Y3GaO6 (space group #146) by HSE06 -> theoretical electronic band gap 5.90 eV [experiment: Y3GaO6 (Cmc21): band gap = 5.49 eV (powder, UV-visible absorption)]
YBiOS2 (space group #46) by PBEsol -> theoretical electronic band gap 1.45 eV
SnSTe (space group #186), +1% strain applied along the [1-100] axis by HSE06+D3(BJ) -> theoretical electronic band gap 0.00 eV
D019 Ti3Ga (space group P63/mmc) by HSE06 -> theoretical electronic band gap 0.00 eV
CuSnAs (space group #186) by LAK -> theoretical electronic band gap 0.00 eV
LiCa2NSe (space group P4/mmm), on the lattice of LiCa2NTe by HSEsol -> theoretical electronic band gap 1.82 eV
ScZn3InO6 (space group #160), at the lattice parameters of ScZn3GaO6 by HSE06 -> theoretical electronic band gap 2.15 eV
Ba4Mn4Sn3Ge (space group I4mm) by HSEsol (remark: not the ground state) -> theoretical electronic band gap 0.00 eV
ZrTa3Al2 (space group Fmm2) by optB88-vdW -> theoretical electronic band gap 0.00 eV
Mg2AgInSe4 (space group #121), under 2 GPa by r²SCAN0 -> theoretical electronic band gap 3.23 eV
InMnSn (space group P4/nmm) by HSE12s -> theoretical electronic band gap 0.00 eV
BeHg3S4 (space group P-43m) by HSE12 -> theoretical electronic band gap 1.70 eV
CoRuF6 (space group R-3), at 3 GPa by PBEsol -> theoretical electronic band gap 0.00 eV
NaYOsH6 (space group F-43m), at 4 GPa by HSE06 -> theoretical electronic band gap 4.19 eV
Zn6S5Te (space group Cm) by DD-RSH-CAM -> theoretical electronic band gap 2.24 eV
Ba2MgCdAu4Zn4 (space group #12) by optB88-vdW -> theoretical electronic band gap 0.00 eV
Sc2YAl2N5 (space group #160) by LDA (remark: doubtful: the gap is so narrow that the bands may be crossed or inverted) -> theoretical electronic band gap 0.02 eV
tetradymite-type Bi2Te2Se (space group #166), shear strain of +5.4% between the [11-20] and [1-100] directions by rVV10 -> theoretical electronic band gap 0.00 eV [experiment: unstrained Bi2Te2Se (kawazulite, rhombohedral tetradymite-type, R-3m): band gap = 0.3 eV (single crystal, 295 K, infrared reflectance with Kramers-Kronig analysis)]
tetragonal GeP (space group I4mm) by LDA -> theoretical electronic band gap 0.00 eV [experiment: GeP (C2/m): band gap = 0.9 eV]
Sn2PtTe6 (space group #164) by r2SCAN -> theoretical electronic band gap 0.00 eV
In2GaAlP4 (space group #156), under 6 GPa by r2SCAN -> theoretical electronic band gap 1.31 eV [experiment: Al0.25Ga0.25In0.5P (alloy, F-43m) at ambient pressure: band gap = 2.25 eV (disordered alloy, at direct-indirect crossover composition)]
CdHgZn5S7 (space group R3m) by N12 -> theoretical electronic band gap 1.21 eV
Cu7Si (space group #225), -1% strain applied along the [110] axis by HSE06 -> theoretical electronic band gap 0.00 eV
InGaSe2I2 (space group #8) by HISS -> theoretical electronic band gap 2.42 eV